First-principles data

crystal & space group & case & functional & remark & result & experimental value \\
\hline
IrRh$_2$Pt$_{12}$ & I4/m, No. 87 & - & vdW-DF & doubtful: it includes the strain energy of another functional's geometry & formation energy from the elements 0.06 eV per atom & - \\
LuClBr$_2$ & C2/m, No. 12 & - & PET-MAD-S 1.6+D3(BJ) (machine-learned potential) & - & arithmetic mean of the Voigt and Reuss shear moduli 6.50 GPa; aggregate Young's modulus Y (VRH) 16.36 GPa; ω$_{max}$(Γ) of the simulation cell 253.5 cm^-1; Poisson's ratio (Voigt–Reuss–Hill average) 0.258 & - \\
Sn$_3$Ge$_2$SiN$_8$ & R3m, No. 160 & neutral missing nitrogen atom (site 4 of 4), 56 atoms/cell & GAM & doubtful: the moment doesn't fit the electron count, so bands are partly filled on this k-mesh & total spin magnetic moment of the cell 0.750 μ_B; maximum local spin moment 0.133 μ_B & - \\
MoO$_2$ & Fm-3m, No. 225 & - & DFT (LDA) & doubtful: the moment doesn't fit the electron count, so bands are partly filled on this k-mesh & calculated HOMO-LUMO energy gap ΔE$_{HL}$ 0.000 eV & - \\
VP4 & C2/c & - & DFT-HSE06 & doubtful: it includes the strain energy of another functional's geometry & formation energy from the elements -0.41 eV per atom & - \\
Ca$_2$Cu$_3$Ga & P6$_3$/mmc, No. 194 & (10-10) surface, 13.8 Å thick layer & DFT-r2SCAN & - & average nearest-neighbor distance 2.676 Å; height difference between the highest and lowest nuclei in the film 12.73 Å; closest atom–atom distance 2.435 Å & - \\
HfTi$_2$Al$_2$ & P4/mbm, No. 127 & (100) surface, 11.1 Å thick layer & DFT-PBEsol & - & work function 3.93 eV & - \\
Rh$_5$Al & Cmmm, No. 65 & (100) surface, 11.3 Å thick layer & BEEF-vdW & - & D(E) averaged from about 0.2 eV below to about 0.2 eV above E$_F$ 1.349 states/eV per atom & - \\
Ta$_4$VGe$_3$ & I4/mcm, No. 140 & (100) surface, 10.0 Å thick layer & DFT-r2SCAN & - & D(E) averaged from about 0.2 eV below to about 0.2 eV above E$_F$ 0.699 states/eV per atom & - \\
BaCuGe3 & - & (100) film, about 9 Å thick (on the ordered crystal's own axes), with Au for the outermost Cu & DFT-PBEsol & - & average nearest-neighbor distance 2.669 Å; vertical height h between the lowest and highest atoms 6.858 Å; first-neighbor distance from a substitutional site to the film's host atoms 2.551 Å & - \\
Ni$_2$AuIn$_2$ & P3m1, No. 156 & - & r2SCAN+rVV10 & - & D(E) averaged from about 0.4 eV below to about 0.4 eV above E$_F$ 0.531 states/eV per atom & - \\
Al$_{6}$Cu$_{2}$CoIr & No. 156 & neutral Co antisite on the Al site (next to 6 Al, 3 Co and 3 Cu), cell size N$_{atoms}$ = 40 & DFT (LDA) & doubtful & total spin magnetic moment of the cell 2.472 μ_B & - \\
perovskite LaLuO$_3$ & - & - & DD-RSH-CAM & - & calculated largest eigenvalue gap in the neighborhood of the Fermi level 7.697 eV; calculated HOMO-LUMO energy gap ΔE$_{HL}$ 7.697 eV & optical gap = 5.6 eV (perovskite) \\
MnCo$_4$ & I4/m, No. 87 & (100) surface, 8.2 Å thick layer & DFT-r2SCAN & - & calculated band gap 0.00 eV & - \\
HgSnSe & P3m1, No. 156 & (11-20) surface, 4.1 Å thick layer & DFT-HSE06 & - & EA 3.61 eV & - \\
B20 PdAl & - & substitutional copper impurity at the aluminum site, site fraction 1/16 & DFT-HSE06 & - & substitutional energy 1.84 eV & - \\
Ti6WIr5 & Cmmm & neutral Ir vacancy (site 3 of 3), 36-atom cell & DFT (LDA) & - & D(E) averaged from about 0.4 eV below to about 0.4 eV above E$_F$ 0.773 states/eV per atom & - \\
Pt$_4$Ag$_2$Se$_3$S$_3$ & P3m1, No. 156 & - & WC & doubtful: it includes the strain energy of another functional's geometry & ΔH$_{mix}$ relative to Pt$_2$AgSe$_3$ (P-3m1) and Pt$_2$AgS$_3$ (P-3m1) 7.308 meV/atom & - \\
alpha-Ti & - & - & HISS & - & calculated band gap 0.00 eV & band gap = 0 eV (a metal, no gap) \\
BiSbSeTe$_2$ & R3m, No. 160 & 2D slab, 3 ML & rev-vdW-DF2 & - & average nearest-neighbor distance 3.002 Å; vertical height h between the lowest and highest atoms 27.22 Å; mean interlayer spacing ⟨d⟩ 9.935 Å & - \\
Ca2LaCu4Si4 & C2/m & - & WC & - & D(E) averaged from about 0.4 eV below to about 0.4 eV above E$_F$ 0.453 states/eV per atom & - \\
Cs$_2$SnCl$_2$I$_2$ & I4/mmm, No. 139 & - & SevenNet-l3i5 (machine-learned potential) & - & incompressibility 12 GPa & - \\
BSe & R3m & sheet, 4 layers & HSE06+D3 & - & ionization potential (IP) 5.79 eV & - \\
SmScO3 & Pnma & - & DFT-PBEsol & - & unit-cell parameter a 5.725 Å; lattice parameter b 7.898 Å; cell parameter along the c axis 5.504 Å; ρ 6.494 g/cm^3; average nearest-neighbor distance 2.119 Å; closest atom–atom distance 2.078 Å & a = 5.758, b = 7.975, c = 5.531 Å (diffraction, on the paper's own axes) \\